DFT results

crystal	symmetry	system	experimental value	method	remark	magnetic moment per atom [μB per atom]
fcc nickel	-	-	saturation moment per atom = 0.61 μB (fcc, 0 K)	PBEsol	-	0.6
Ni6GaGe	P4/mmm	1:1 superlattice	-	PBE	-	0.1
2H-BaMnO3	P63/mmc	-	-	HSE06	not the ground state	0.6
VSnSe2S2	P3m1	2:2 superlattice	-	PBE	-	0.2
Co2NiCu	P2/m	-	-	PBE	-	0.9
IrCo2Pt	C2/m	-	-	SCAN	-	1.1
Fe2CoPt3NiRh	Pm	2 + 2 superlattice	-	PBE	-	1.2
MnCoPt2Pd2Ni2	Pmmm	1:1 superlattice	-	PBEsol	-	1.0
CrFeCN	P3m1	1:1 superlattice	-	BLYP	-	0.6
vanadium dioxide(R)	-	-	-	SCAN	-	0.3
CoIr	P-6m2	1:1 superlattice	-	WC	not the ground state	0.8
TiGaAl2Sb2As2	Pmm2	4:4 superlattice	-	PBE	-	0.1
Cr2RhCo	Fm-3m	-	-	RPBE	-	1.5
infinite-layer SrCoO2	-	-	-	PBE	-	0.5
Mn6InGaC2	Fm-3m	1:1 superlattice	-	PBEsol	-	0.8
nickel bromide	-	two-dimensional (2D) nanosheet, double layer, interlayer rotation 180°, Br over a subsurface Br site	-	LDA	-	0.7
CoPd	R-3m	1:1 superlattice	CoPd (alloy, Fm-3m): saturation moment per atom = 1.165 μB (magnetic induction)	r2SCAN	-	1.1
Sr2ScReO6	Fm-3m	-	-	AM05	doubtful	0.0
FeCoNi	Pmc2_1	2:2 superlattice	Fe0.333Co0.333Ni0.333 (alloy, Fm-3m): saturation moment per atom = 1.702 μB (5 K, SQUID magnetometry)	PBE	-	1.6
Mn2AsP	Pmc2_1	1:1 superlattice	-	PBEsol	-	0.7
Heusler Co2FeGe	Fm-3m	-	saturation moment per atom = 1.427 μB (polycrystal, 1.8 K, VSM)	LDA	-	1.3
VSnSe4	P-3m1	-	-	LDA	-	0.2
Fe6NiPt	P4/mmm	2:2 superlattice	-	WC	-	2.1
CoCuIn	P3m1	-	-	SCAN	-	0.5